At the r2SCAN meta-GGA level, D03 Fe3Ga shows a mean density of states in a window of roughly ±0.2 eV centred on E_F of 0.950 states/eV per atom, a mean Fermi velocity ⟨v_F⟩ of 2.893 10⁵ m/s, a spin polarisation near the Fermi level of -65.39 % and a largest on-site spin moment of 2.666 μB. When it is measured, the ordered moment is 2.5 μB (for Fe).
According to DFT (PBE), IrCo2Ni (P3m1) (+0.5% uniaxial strain along [1-100]) has a mean density of states in a window of roughly ±0.2 eV centred on E_F of 1.311 states/eV per atom, a spin polarisation near the Fermi level of -24.64 %, a largest on-site spin moment of 1.744 μB, an E_strain of 0.288 meV/atom and an applied uniaxial stress (σ > 0 for tension) of 1.550 GPa.
At the revTPSS level, rutile niobium dioxide (P4_2/mnm) shows a mean density of states in a window of roughly ±0.2 eV centred on E_F of 0.486 states/eV per atom.
At the RPBE level, TiTaCV (R3m) shows a mean density of states in a window of roughly ±0.2 eV centred on E_F of 1.002 states/eV per atom and a mean Fermi velocity ⟨v_F⟩ of 2.662 10⁵ m/s.
At the r2SCAN meta-GGA level, AuSb4 (Ccce) (remark: doubtful) shows a mean density of states in a window of roughly ±0.2 eV centred on E_F of 0.394 states/eV per atom.
According to TPSS, TiNbAl2 (Pmmm) (using the TiWAl2 cell parameters) has a mean density of states in a window of roughly ±0.2 eV centred on E_F of 0.664 states/eV per atom and a mean Fermi velocity ⟨v_F⟩ of 3.859 10⁵ m/s.
According to optB88-vdW, B2 ZrPd (Pm-3m) has a mean density of states in a window of roughly ±0.2 eV centred on E_F of 1.219 states/eV per atom and a mean Fermi velocity ⟨v_F⟩ of 4.720 10⁵ m/s.
According to r2SCAN meta-GGA, Sn2SiC (R3m) (4 GPa) has a mean density of states in a window of roughly ±0.2 eV centred on E_F of 0.377 states/eV per atom and a mean Fermi velocity ⟨v_F⟩ of 7.855 10⁵ m/s.
At the DFT (PBE) level, CoIr2NiSi4 (Pm) (12 GPa) shows a mean density of states in a window of roughly ±0.2 eV centred on E_F of 0.406 states/eV per atom.
At the DFT (PBE) level, GaInNAs (P3m1) shows a mean density of states in a window of roughly ±0.2 eV centred on E_F of 0.111 states/eV per atom, a G_VRH of 37.59 GPa, a Hill-averaged Young's modulus of 97.51 GPa, an elastic constant C11 of 133.2 GPa, an elastic constant C12 of 60.85 GPa and an elastic constant C13 of 41.05 GPa.
At the DFT (PBE) level, PdSnSb2 (R3m) (+2.25% [11-20]/[1-100] shear strain) shows a mean density of states in a window of roughly ±0.2 eV centred on E_F of 0.405 states/eV per atom, a mean Fermi velocity ⟨v_F⟩ of 7.038 10⁵ m/s, an E_strain of 0.494 meV/atom and a shear stress of 0.226 GPa.
According to r2SCAN meta-GGA, CoPdSbAs (Pmm2) (-2.4% biaxial strain in the (001) plane) has a mean density of states in a window of roughly ±0.2 eV centred on E_F of 0.522 states/eV per atom, an E_strain of 10.69 meV/atom and a ⟨σ_∥⟩ (tension positive) of -4.226 GPa.
According to DFT (PBEsol), NaPb3 (P4/mmm) (-0.75% (110) biaxial strain) (remark: doubtful) has a mean density of states in a window of roughly ±0.2 eV centred on E_F of 0.510 states/eV per atom, a mean Fermi velocity ⟨v_F⟩ of 5.466 10⁵ m/s and an E_strain of 0.719 meV/atom.
At the LAK level, Hf2Ti2VN5 (R-3m) (uniaxial strain ε = -4.5% along [11-20]) shows a mean density of states in a window of roughly ±0.2 eV centred on E_F of 0.436 states/eV per atom, an E_strain of 29.84 meV/atom and an applied uniaxial stress (σ > 0 for tension) of -21.17 GPa.
At the WC level, C54 titanium disilicide (+0.75% (001) biaxial strain) shows a mean density of states in a window of roughly ±0.2 eV centred on E_F of 0.365 states/eV per atom, an E_strain of 1.685 meV/atom and a ⟨σ_∥⟩ (tension positive) of 2.450 GPa.
According to revPBE, SnSe (P63/mmc) has a mean density of states in a window of roughly ±0.2 eV centred on E_F of 0.133 states/eV per atom.
At the DFT (PBE) level, Hf2ZrMoC4 (C2/m) shows a mean density of states in a window of roughly ±0.2 eV centred on E_F of 0.358 states/eV per atom.
According to DFT (PBEsol), TaNbAsP (Imm2) has a mean density of states in a window of roughly ±0.2 eV centred on E_F of 0.148 states/eV per atom.
At the DFT (PBE) level, Sc2TaVAl2As2 (Pm) shows a mean density of states in a window of roughly ±0.2 eV centred on E_F of 0.364 states/eV per atom.
According to DFT-LDA, HgZn2PAs (P4mm) has a mean density of states in a window of roughly ±0.2 eV centred on E_F of 0.367 states/eV per atom.
At the SCAN level, Hf2Ti7 (Amm2) shows a mean density of states in a window of roughly ±0.2 eV centred on E_F of 0.816 states/eV per atom.
According to DFT-LDA, hcp Pd (P63/mmc) has a mean density of states in a window of roughly ±0.2 eV centred on E_F of 2.249 states/eV per atom and a mean Fermi velocity ⟨v_F⟩ of 2.624 10⁵ m/s.
According to TPSS, ZrMoCN (P3m1) has a mean density of states in a window of roughly ±0.2 eV centred on E_F of 0.755 states/eV per atom and a mean Fermi velocity ⟨v_F⟩ of 2.850 10⁵ m/s.
At the SCAN level, TiVO4 (I-4m2) (starting from the F222 structure) shows a mean density of states in a window of roughly ±0.2 eV centred on E_F of 0.552 states/eV per atom, a spin polarisation near the Fermi level of 99.99 % and a largest on-site spin moment of 1.057 μB.